{"compound": "ReMoW2S8", "space_group": "Pmm2", "method": "PET-MAD-S 1.6 (machine-learned potential)", "remark": "doubtful: it includes the strain energy of another functional's geometry", "E_form [eV atom⁻¹]": -0.8}
{"compound": "Al2Ga3InN6", "space_group": "P3m1", "system": "carbon dopant on a nitrogen site (C_N) (next to 1 Ga and 3 In), x_C = 16.7%", "method": "PBE+D3", "remark": "doubtful", "total magnetization of the cell [μB]": 0.211, "largest atomic spin magnetic moment [μB]": 0.067}
{"compound": "ordered Sb2Se1.5S1.5", "system": "isolated sheet", "method": "DFT-PBE", "alloy formation energy referenced to the corresponding Sb2S3 and Sb2Se3 sheets [meV atom⁻¹]": 5.894}
{"compound": "HfSrP2", "space_group": "R-3m", "system": "europium dopant on a strontium site (Eu_Sr), 1 in every 7 substituted", "method": "DFT-PBEsol", "electronic DOS in a window of about ±0.4 eV centered on the Fermi energy [states/eV per atom]": 0.336, "spin polarization near the Fermi level [%]": 49.22, "total magnetization of the cell [μB]": 6.743, "largest atomic spin magnetic moment [μB]": 6.546}
{"compound": "ilmenite SnCdO3", "space_group": "R-3", "method": "vdW-DF2", "remark": "doubtful: it includes the strain energy of another functional's geometry", "E_form [eV atom⁻¹]": -1.5}
{"compound": "C49 TiSi2", "system": "neutral vacant silicon site (Va_Si) (8-fold site), Ti-rich case, periodic cell with 30 atoms", "method": "MACE-MPA-0 (machine-learned potential)", "energy of formation [eV]": 1.0}
{"compound": "BN", "system": "isolated sheet", "method": "DFT-PBE", "cell parameter a [Å]": 2.512, "separation of the outermost nuclei along the surface normal [Å]": 0.000}
{"compound": "SnNbSe4", "space_group": "P2/m", "method": "PBE+D3(BJ)", "E_form [eV atom⁻¹]": -0.5}
{"compound": "NiH", "space_group": "Fm-3m", "system": "(001) surface, thickness t = 5.6 Å", "method": "MACE-MPA-0 (machine-learned potential)", "surface formation energy [J/m^2]": 2.4}
{"compound": "ordered In0.6Al0.4P", "space_group": "R3m", "system": "(11-20) surface, thickness t = 4.0 Å", "method": "DFT-PBEsol", "computed minimum direct band gap [eV]": 2.076, "measured": "In0.6Al0.4P (alloy, P63mc): band gap = 2.23 eV (nanostructure, 300 K, photoluminescence)"}
{"compound": "Co2FeSi", "space_group": "Fm-3m", "system": "(110) surface, 6.0 Å film", "method": "DFT-PBE", "work function [eV]": 4.8}
{"compound": "epsilon-Ag3Sn", "space_group": "Pmmn", "method": "DFT-PBE", "cell parameter a [Å]": 4.875, "length of lattice vector b [Å]": 6.101, "c-axis length [Å]": 5.225, "measured": "a = 2.99, c = 4.81 Å (on the paper's own axes)"}